Simulation summary

GLLB-SC gives ordered SnSe0.25S0.75 in Pm a theoretical smallest direct gap of 1.019 eV. Measurements on SnSe0.25S0.75 (alloy, orthorhombic, Pnma) find a smallest direct gap of 1.2 eV (film, UV-Vis transmission).
PET-MAD-S 1.6 (machine-learned potential) gives ordered NbSn1.5Ge0.5 in Fdd2 (remark: without LO-TO splitting) a highest zone-center phonon of 263 cm⁻¹.
HSE12s gives a 2D sheet of GeSeTe (+0.5% equibiaxial in-plane strain) a work function of 5.51 eV.
r2SCAN predicts that Bi2YInO6 in Pc has an electron effective mass of 1.25 electron masses.
r2SCAN predicts that Tl2GeClBr5 in I4mm has a volume of 30.0 Å³ per atom.
LDA gives LaScO3 (lanthanum scandate) in P3m1 a formation energy of -3.68 eV per atom.
PET-MAD-S 1.6 (machine-learned potential) gives Sc2TlSe in R3m an elastic constant C44 of 44.69 GPa, a Poisson's ratio (Hill average) of 0.281, a longitudinal speed of sound in a polycrystal of 4.192 km/s, a transverse speed of sound in a polycrystal of 2.312 km/s and an elastic Debye temperature of 271.1 K.
r2SCAN gives Ca2TiO4 in P4122 (remark: doubtful) a hole mass (harmonic mean over directions) of 2.174 m_e.
PET-OMAD-S (machine-learned potential) gives WCoRu3 in Cm (+1% uniaxial strain along [001]) a volume of 13.2 Å³ per atom.
PET-OMat-S (machine-learned potential) predicts that Hf3V in Cmcm has a formation energy of 0.11 eV per atom.
CHGNet 0.3.0 (machine-learned potential) predicts that CaYB2S6 in R-3 (at 0.5 GPa) has a volume of 22.5 Å³ per atom.
PET-OMAD-S (machine-learned potential) predicts that SnGe2C4Si in I-42m has a volume of 12.4 Å³ per atom.
PET-OMat-S (machine-learned potential) gives Co2Pd3Mn4 in C2/m a bulk modulus of 77 GPa.
rVV10 predicts that ZrSnSe2Te2 in P2/m has a volume of 30.2 Å³ per atom.
r2SCAN gives Ru2FeAl in Fm-3m (tetrahedral magnetic structure) a magnetic moment of 0.00 μB per atom.
HSE06 predicts that ZnRh7 in Fm-3m has a volume of 13.5 Å³ per atom.
rSCAN gives Sr2CuN2O8 in C2/m (remark: doubtful: it includes the strain energy of another functional's geometry) a formation energy of -1.26 eV per atom.
TPSS gives Pt3CuGe6 in R-3m (+3% axial strain in the [0001] direction) a density of states within about 0.2 eV of the Fermi level of 0.353 states/eV per atom.
PBEsol predicts that HfTiFe3P2 in R3m has a formation energy of -0.80 eV per atom.
PET-OMat-S (machine-learned potential) predicts that V2MoNi in P4/mmm (P = 1.5 GPa) has a volume of 13.3 Å³ per atom.
TASK predicts that TlInCdGeTe4 in I222 (remark: doubtful) has an electron effective mass of 0.39 electron masses.
GFN1-xTB (tight binding) gives TiNbV2N4 in P4/mmm (under biaxial strain of +2% in the (110) plane) an energy relative to the unstrained cell of 4.711 meV/atom and a mean in-plane stress, positive in tension of 4.780 GPa.
r2SCAN gives Ta2MnCuPt12 in I4/mmm (-1% biaxial strain in the (001) plane) a magnetic moment of 0.30 μB per atom.
PET-OMat-S (machine-learned potential) gives NiWSb2 in P63/mmc an elastic constant C44 of 83.87 GPa, a Poisson's ratio (Hill average) of 0.332, a longitudinal speed of sound in a polycrystal of 4.151 km/s, a transverse speed of sound in a polycrystal of 2.081 km/s and an elastic Debye temperature of 260.6 K.
r2SCAN gives wolframite-type ScTaO4 in P2/c (-1.2% uniaxial strain along [010]) an energy relative to the unstrained cell of 1.058 meV/atom and a uniaxial stress, positive in tension of -2.142 GPa.
r2SCAN+rVV10 predicts that Fe2Ga2Te5 in P-3m1 (remark: not the ground state) has a formation energy of -0.12 eV per atom.
MGGAC gives K2Li2HfSe4 in C2/m a theoretical band gap of 1.72 eV.
PBEsol predicts that LiMgBN2 in I-4m2 has a formation energy of -0.95 eV per atom.
PET-OMAD-S (machine-learned potential) gives Zr2RuPt3Si4 in P-4m2 a formation energy of -0.97 eV per atom.
PBEsol gives Pb5SSe3Te in I4mm (remark: doubtful: the gap is so narrow that the bands may be inverted) an electron effective mass of 0.49 electron masses.
v2-sregTM gives Rh7Ni2 in P-31m a density of states within about 0.2 eV of the Fermi level of 1.475 states/eV per atom, a spin polarisation near the Fermi level of 6.60 % and a largest spin moment on one atom of 0.687 μB.
LDA predicts that Li2BeSnSe4 in I-4 has an electron effective mass of 0.27 electron masses.